{"compound": "In2 Pd1", "space_group": "P4/mmm, #123", "method": "LAK", "density of states within about 0.2 eV of the Fermi level [states/eV per atom]": 0.371, "mean Fermi velocity [10⁵ m/s]": 10.13}
{"compound": "Cu1 Ga1 Mg4", "space_group": "I422, #97", "system": "+3% biaxial strain in the (100) plane, other dimensions held", "method": "HSE06 hybrid DFT", "density of states within about 0.2 eV of the Fermi level [states/eV per atom]": 0.319, "energy relative to the unstrained cell [meV/atom]": 10.74, "mean in-plane stress, positive in tension [GPa]": 2.762}
{"compound": "Ag1 Mo5 Ru1 Ti1", "space_group": "Pmm2, #25", "method": "HSE03", "density of states within about 0.2 eV of the Fermi level [states/eV per atom]": 0.702}
{"compound": "Au4CuGa", "space_group": "Cmmm", "method": "DFT (PBEsol)", "density of states within about 0.2 eV of the Fermi level [states/eV per atom]": 0.336, "shear modulus (Hill average) [GPa]": 22.09, "Young's modulus (Hill average) [GPa]": 63.32, "Drude plasma energy (mean over directions) [eV]": 7.717, "resistivity times mean free path, ρλ (mean over directions) [10⁻¹⁶ Ω m²]": 8.973, "Poisson's ratio (Hill average)": 0.433}
{"compound": "Ca1 N1 Sb1 Y2", "space_group": "P4/mmm, #123", "method": "DFT-LDA", "density of states within about 0.2 eV of the Fermi level [states/eV per atom]": 0.645}
{"compound": "La3 O1 Y1", "space_group": "Pm3̄m, #221", "system": "at 1.5 GPa", "method": "AM05+SOC", "density of states within about 0.2 eV of the Fermi level [states/eV per atom]": 0.865}
{"compound": "B2 In3 P2 Sb3", "space_group": "R3m, #160", "method": "r2SCAN+SOC", "density of states within about 0.2 eV of the Fermi level [states/eV per atom]": 0.149}
{"compound": "L12 Fe3Ga", "space_group": "Pm-3m", "system": "-2% biaxial strain in the (001) plane", "method": "r2SCAN+SOC", "density of states within about 0.2 eV of the Fermi level [states/eV per atom]": 0.409, "largest spin moment on one atom [μB]": 2.562, "largest orbital moment on one atom, in size [μB]": 0.045, "observed": "unstrained Fe3Ga (Fm-3m): ordered moment 2.5 μB (for Fe)"}